Calculated properties

## α-ZnP₂ [P4₃2₁2], ε = -2.25% along [001], all other strain components zero
GGA-PBEsol results
remark: doubtful
static relative permittivity: 11
measured: unstrained ZnP2 (P21/c): static permittivity 9.1 (along a)

## magnesium cadmium zinc telluride Mg₂CdZnTe₄ [I-42m]
GGA-PBEsol results
static relative permittivity: 10

## Ba₃GeO₅ [P-43m]
GGA-PBEsol results
static relative permittivity: 18

## calcium nickel fluoride CaNiF₆ [R-3], +3% [1-100] uniaxial strain
r2SCAN meta-GGA results
static relative permittivity: 6